With PET-OMat-S (machine-learned potential), we obtain for MoWN2 in P-3m1 (1 + 1 superlattice) a volume of 10 Å³ per atom. Calculations on Ca2SrMgSi2 in #26 (superlattice with 1/1 periodicity) with DFT-PBE yield a ΔEf of -0.4 eV per atom. Calculations on a nanosheet of InSe (2L, θ = 180°, Se atop Se) with DFT-r2SCAN yield an electron affinity of 4.4 eV. Calculations on ScNbRu2 in Fm-3m with SevenNet-l3i5 (machine-learned potential) yield a ΔEf of -0.5 eV per atom. Experiment gives ZrSi (Pnma) a density of 5.65 g/cm³ (FeB type, x-ray) and a = 6.993, b = 3.784, c = 5.3 Å (powder, Debye-Scherrer XRD, on the paper's own axes). With DFT-PBEsol, we obtain for α-ZrSi a mass density of 5.723 g/cm3, a mean nearest-neighbour (NN) spacing of 2.589 Å, a lattice parameter a of 6.949 Å, a b-axis lattice constant of 3.774 Å, a unit cell dimension c of 5.279 Å and an average distance from Zr to its 7 nearest neighbors of 2.769 Å. Calculations on a nanosheet of SnS2 (180°-twisted bilayer with S directly above non-interfacial S) with DFT (LDA) yield an electron affinity of 5.6 eV. As measured, HfTiO4 (orthorhombic, Pbcn) has an optical gap of 3.42 eV (film, annealed, indirect allowed transition, XPS Hf:Ti 0.38:0.62, optical absorption). Calculations on HfTiO4 in I-4m2 (1 + 1 superlattice) with GW (G0W0@PBE) yield a theoretical bandgap of 4.0 eV. With DFT-PBE, we obtain for Hf3Ta3Ti2 in #47 (superlattice with 1/1 periodicity) a near-Fermi-level density of states (DOS, window half-width ≈ 0.4 eV) of 1.709 states/eV per atom, a spin polarisation of the electronic states near the Fermi level of 2.20 % and a maximum spin magnetic moment on a single atom of 0.570 μB. With SevenNet-l3i5 (machine-learned potential), we obtain for CdPbHg2Se4 in #156 (superlattice with 1/1 periodicity) an elastic stiffness coefficient c11 of 50.64 GPa, an elastic stiffness coefficient c12 of 30.72 GPa, an elastic stiffness coefficient c13 of 29.30 GPa, an elastic stiffness coefficient c33 of 60.48 GPa and an elastic stiffness coefficient c44 of -2.31 GPa. With DFT-PBE, we obtain for ZrCrN2 in P4/mmm a mass density of 6.521 g/cm3, a mean nearest-neighbour (NN) spacing of 2.204 Å, a lattice parameter a of 3.145 Å, a unit cell dimension c of 4.409 Å and an average distance from Zr to its 6 nearest neighbors of 2.217 Å. Calculations on a sheet of SbBiSeTe2 (two layers, turned 180°, Te over Se) with PBE+D3 (remark: doubtful) yield an E_vac − E_VBM of 5.1 eV. With PET-MAD-S 1.6 (machine-learned potential), we obtain for Mg3SbAs in #10 (superlattice with 1/1 periodicity) a shear modulus (VRH average) of 19.05 GPa, a polycrystalline Young's modulus (Hill) of 50.58 GPa, a Poisson's ratio (Voigt–Reuss–Hill average) of 0.328, a longitudinal wave speed cL in a polycrystal of 4.431 km/s, an aggregate shear-wave velocity VS of 2.244 km/s and a Debye temperature from elastic constants of 260.9 K.